{"formula": "Ca2PtAs2", "sg": "C2/m, No. 12", "case": "(110)-oriented surface, slab thickness = 7.9 Å", "xc": "r2SCAN", "E_surf [J m-2]": 0.98}
{"formula": "Y4Zr3O12", "sg": "P-1, No. 2", "case": "hydrogen substituting for oxygen (H_O) (site 1 of 6), 1 out of 24", "xc": "r2SCAN", "calculated largest energy gap near the Fermi level [eV]": 3.609, "calculated HOMO-LUMO gap [eV]": 0.891}
{"formula": "YTaN2O", "sg": "Pmc21, No. 26", "xc": "PBEsol", "calculated smallest direct gap [eV]": 2.597, "experiment": "YTaN2O (alloy, Pnma): band gap 2.1 eV (diffuse reflectance)"}
{"formula": "ThCo2P2", "sg": "P4/nmm, No. 129", "case": "antimony substituting for phosphorus (Sb_P) (4-fold site), 1 out of 12", "xc": "r2SCAN", "near-Fermi-level density of states (DOS, window half-width ≈ 0.4 eV) [states/eV per atom]": 0.357, "spin polarisation of the electronic states near the Fermi level [%]": 5.12, "total magnetization of the cell [μ_B]": 4.169, "maximum atom-resolved spin moment [μ_B]": 0.977}
{"formula": "Ge7S2SeTe4", "sg": "Cm, No. 8", "case": "bismuth substituting for tellurium (Bi_Te) (site 4 of 4), 1 out of 12", "xc": "HSE06", "remark": "doubtful: it includes the strain energy of another functional's geometry", "substitution energy E_sub [eV]": 1.50}
{"formula": "Y4ZnAl3", "sg": "P4/mmm, No. 123", "case": "(110)-oriented surface, slab thickness = 10.0 Å", "xc": "HSEsol", "near-Fermi-level density of states (DOS, window half-width ≈ 0.2 eV) [states/eV per atom]": 0.403}
{"formula": "V3Mo2Rh", "sg": "P4/mmm, No. 123", "case": "(110)-oriented surface, slab thickness = 8.6 Å", "xc": "HSE06", "calculated VBM–CBM gap [eV]": 0.00}
{"formula": "TiCoAl", "sg": "P63/mmc, No. 194", "case": "(10-10)-oriented surface, slab thickness = 3.6 Å", "xc": "vdW-DF2", "near-Fermi-level density of states (DOS, window half-width ≈ 0.2 eV) [states/eV per atom]": 1.084}
{"formula": "Y3Ga2SnGe", "sg": "Cm, No. 8", "xc": "PBEsol", "calculated VBM–CBM gap [eV]": 0.00}
{"formula": "Pt2Au", "sg": "I4/mmm, No. 139", "case": "(110)-oriented surface, slab thickness = 5.9 Å", "xc": "HSE06", "near-Fermi-level density of states (DOS, window half-width ≈ 0.2 eV) [states/eV per atom]": 0.565}
{"formula": "Mn3Co4Si", "sg": "I4/mmm, No. 139", "case": "aluminum substituting for silicon (Al_Si), 1 out of 4", "xc": "r2SCAN", "substitution energy E_sub [eV]": 0.52}
{"formula": "Ca3S5O", "sg": "Imm2", "xc": "MACE-MPA-0 (machine-learned potential)", "Debye temperature from elastic constants [K]": 285.1}
{"formula": "Mn2Cl2BrI", "sg": "Cm", "case": "neutral Mn interstitial, 24-atom cell", "xc": "vdW-DF-cx", "remark": "doubtful: the moment doesn't fit the electron count, so bands are partly filled on this k-mesh", "total magnetization of the cell [μ_B]": 4.213, "maximum atom-resolved spin moment [μ_B]": 4.383}
{"formula": "Ta2VN3", "sg": "P-6m2, No. 187", "case": "fluorine substituting for nitrogen (F_N) (next to 6 Ta), 1 out of 12", "xc": "PBEsol", "substitution energy E_sub [eV]": 2.91}
{"formula": "Sc2AgGa2", "sg": "C2/m, No. 12", "xc": "PBEsol", "bulk modulus [GPa]": 91}
{"formula": "Y5GaGe3", "sg": "Cm, No. 8", "xc": "MACE-MPA-0 (machine-learned potential)", "enthalpy of formation [eV atom⁻¹]": -0.79}
{"formula": "Ti2InN", "sg": "R-3m, No. 166", "xc": "HSEsol", "near-Fermi-level density of states (DOS, window half-width ≈ 0.4 eV) [states/eV per atom]": 0.356}
{"formula": "GaAlSeS", "sg": "P-3m1, No. 164", "xc": "HISS", "remark": "doubtful: the cells may differ in a second way, such as a distortion that only some of them made, so their differences needn't come from the stated change", "calculated smallest direct gap [eV]": 3.299}
{"formula": "CeCd3", "sg": "I4/mmm, No. 139", "xc": "PBEsol", "lattice parameter along the a axis [Å]": 5.060, "c lattice constant [Å]": 7.154, "mass density [g/cm^3]": 8.654, "average nearest-neighbour interatomic distance [Å]": 3.098, "mean nearest-neighbour (NN) distance of cerium for a coordination number of 8 [Å]": 3.099}
{"formula": "rock-salt ScN", "sg": "Fm-3m", "case": "Mo substituting for Sc, 1 in 16", "xc": "r2SCAN-L", "substitution energy E_sub [eV]": 3.35}
{"formula": "HfNi2ZnAl4", "sg": "I4/mmm", "case": "neutral Hf vacancy, 32-atom cell", "xc": "r2SCAN+rVV10", "near-Fermi-level density of states (DOS, window half-width ≈ 0.4 eV) [states/eV per atom]": 0.373}
{"formula": "FeF2 (iron(II) fluoride)", "sg": "Pbcn, No. 60", "case": "(010)-oriented surface, slab thickness = 11.5 Å", "xc": "HSE06", "remark": "not the ground state", "valence band maximum below the vacuum level [eV]": 5.99}
{"formula": "Ba2Zn2Al", "sg": "C2/m, No. 12", "case": "silver substituting for zinc (Ag_Zn) (9-fold site), 1 out of 12", "xc": "PBEsol", "substitution energy E_sub [eV]": -0.15}
{"formula": "2H-indium arsenide", "xc": "GFN1-xTB (tight binding)", "isotropic shear modulus μ (Hill approximation) [GPa]": 13.62, "Hill-averaged Young's modulus [GPa]": 37.66, "elastic modulus C11 [GPa]": 71.33, "elastic modulus C12 [GPa]": 46.87, "elastic modulus C13 [GPa]": 38.00, "elastic modulus C33 [GPa]": 91.07, "experiment": "InAs (F-43m): shear modulus 28 GPa, Young's modulus 76 GPa (polycrystal)"}